RPBE gives AlAuFeMn (space group No. 216) (fixed MnFeNiAl cell) a calculated band gap of 0.00 eV.

HSE06@PBE predicts that a 2D sheet of PtHf4S8TeSe (in-plane strain: +0.75%, biaxial) (remark: doubtful: the k-points may have missed a band edge, or a crossing of bands) has a calculated band gap of 0.74 eV.

DFT-PBE predicts that Sn2Si5 (space group No. 160) (fixed Ge2Si5 cell) has a calculated band gap of 0.00 eV.

DFT-r2SCAN gives Ag3Se2 (space group P-421m) a calculated band gap of 0.00 eV.

HSE06@PBE gives LiCsBr2 (space group P4/mmm) a calculated band gap of 3.72 eV.

vdW-DF gives Ge2Sb2Se2Te3 (space group No. 8) (biaxial ε∥ = +1.5%, (100) plane) a calculated band gap of 0.00 eV.

When TiO2 (anatase, I41/amd) is measured, the band gap is 3.18 eV. DFT-PBE predicts that titania (TiO2) (space group No. 180) has a calculated band gap of 3.39 eV.

AM05 predicts that ZrSiC2 (space group No. 186) (biaxial ε∥ = -3%, (10-10) plane) (remark: doubtful: the k-points may have missed a band edge, or a crossing of bands) has a calculated band gap of 0.78 eV.

DFT-r2SCAN gives Ga2GeSiO7 (space group No. 8) a calculated band gap of 3.57 eV.

Experiment gives LaNbO4 (C2/c) an optical gap of 4.35 eV (from a fit that allows for excitons, at an unstated temperature, by diffuse reflectance, on a powder). DFT-PBE predicts that LaNbO4 (space group I41/a) has a calculated band gap of 4.14 eV.

PBE0@PBE predicts that Sn2InLiO6 (space group No. 25) has a calculated band gap of 3.14 eV.

DFT-r2SCAN gives AlRuMnTa (space group No. 216) (biaxial ε∥ = -1%, (001) plane) a calculated band gap of 0.00 eV.

DFT-PBEsol predicts that a 2D sheet of boron phosphide (BP) has a calculated band gap of 0.87 eV.

DFT-PBEsol gives Bi2ScNaSb2 (space group No. 6) a calculated band gap of 0.00 eV.

Experiment gives SiO2 (amorphous, fused silica) a band gap of 9.0 eV (298 K). HSE06@PBE predicts that SiO2 (space group P6322) has a calculated band gap of 7.24 eV.

When unstrained GeO2 (rutile, P42/mnm) is measured, the band gap is 4.6 eV (single crystal, spectroscopic ellipsometry). HSE06+D3(BJ) gives argutite (germania) (uniaxial strain ∥ [100]: -1%) a calculated band gap of 3.57 eV.